Simulation summary

[r²SCAN] chalcopyrite zinc germanium phosphide in I-42d: volume = 19.9 Å³ per atom [lab value: volume = 20.05 Å³/atom (diffraction)]
[HSE] orthorhombic K2SiN2 in Ibam: calculated band gap = 3.23 eV
[r²SCAN+rVV10] Ga5GeAs3Te in P1, (001) surface: surface energy = 0.92 J/m²
[strained cells' stresses (r²SCAN)] PbZrO4 in P2/c, temperature: 900, bands: hse06, carriers: electrons, doping: 19: longitudinal modulus, as AMSET was given it = 232 GPa
[r²SCAN+rVV10] orthorhombic Ba2SnTe3 in Pnma: net magnetic moment = 0.00 μB per atom
[r²SCAN+rVV10] tetragonal Ag2HgSiTe4 in I-42m: bulk modulus = 48 GPa
[HSE] monoclinic holmium tantalate (HoTaO4) in C2/c (remark: 4f levels left out): calculated band gap = 5.75 eV
[HSE] rhombohedral germanium selenide in R3m: calculated least direct gap = 0.75 eV [lab value: GeSe (Pnma): smallest direct gap = 1.15 eV (single crystal, room-temperature absorption)]
[r²SCAN] hexagonal Nb3GaC2 in P63/mmc, (10-12) surface plane: work function = 3.54 eV
[r²SCAN+rVV10] triclinic RbCdGeAs2 in P-1: shear modulus = 18 GPa, Young's modulus = 46 GPa
[r²SCAN] rhombohedral molybdenum(III) oxide (Mo2O3) in R-3c: formation energy = -1.89 eV per atom
[r²SCAN] hexagonal TaW2 in P63/mmc: net magnetic moment = 0.00 μB per atom
[r²SCAN] cubic Zn3BeSe4 in P-43m: Fröhlich coupling α of the electrons = 0.415, binding of the electrons' large polaron = 14.7 meV, mass of the electrons' large polaron = 0.174 mₑ, Fröhlich coupling α of the holes = 0.91, binding of the holes' large polaron = 32.6 meV, mass of the holes' large polaron = 0.950 mₑ
[r²SCAN's bands fitted to HSE06's (with spin-orbit coupling)] trigonal CBTS (BaCu2SnS4) in P3121, temperature: 900, bands: hse06, carriers: holes, doping: 19: band gap of the bands used, in HSE06 with spin-orbit coupling = 1.84 eV
[Boltzmann equation in r²SCAN] triclinic CaZrGeO5 in P-1: share of the lattice thermal conductivity that is tunnelling between modes at 300 K by the Boltzmann equation in r2SCAN = 20.18 %, ratio of the best direction's lattice thermal conductivity to the worst's at 300 K by the Boltzmann equation in r2SCAN = 1.34, lattice thermal conductivity in its worst direction at 300 K by the Boltzmann equation in r2SCAN = 2.36 W/(m K), mean width of the phonons, as a share of their frequency, at 300 K by the Boltzmann equation in r2SCAN = 3.55 %, mean lattice thermal conductivity at 300 K by the Boltzmann equation in r2SCAN = 2.82 W/(m K), mean lattice thermal conductivity in r2SCAN at 300 K in grains of 20 nm = 1.95 W/(m K)
[r²SCAN+rVV10] SrSbBr in P21/m: free path beyond which half of the heat is carried at 300 K by the Boltzmann equation in r2SCAN = 9.1 nm, share of the heat-carrying phonons' scattering that is by four-phonon collisions at 300 K by the Boltzmann equation in r2SCAN = 15.8 %
[r²SCAN] tetragonal YPt2Zn4 in I4/mmm: formation energy = -0.60 eV per atom
[HSE06 with spin-orbit coupling where it matters, averaged at 300 K, over all directions] LaAsO3 in P21/m, carriers: holes: mean hole mass in HSE06 = 1.28 mₑ
[phonons alone in r²SCAN, at 300 K] Sc6CN2 in C2/m: mean free path of electrons at 300 K in r2SCAN, with any correction for spin-orbit coupling = 6.4 nm, phonon-limited resistivity at 300 K = 31.40 μΩ cm
[r²SCAN] orthorhombic Y2Co5B4 in Fmmm: bulk modulus = 192 GPa
[HSE] tetragonal Cr2TeO6 in P42/mnm: calculated band gap = 3.46 eV
[rev-vdW-DF2] monoclinic YCCl in C2/m: formation energy = -1.42 eV per atom
[r²SCAN+rVV10] monoclinic potassium tetrafluoropalladate(II) (K2PdF4) in C2/m, (20-1) surface plane: surface energy = 0.39 J/m²
[r²SCAN+U] MnO2 in I4/m: bulk modulus = 139 GPa [lab value: MnO2 (pyrolusite, P42/mnm): bulk modulus = 260 GPa (isothermal)]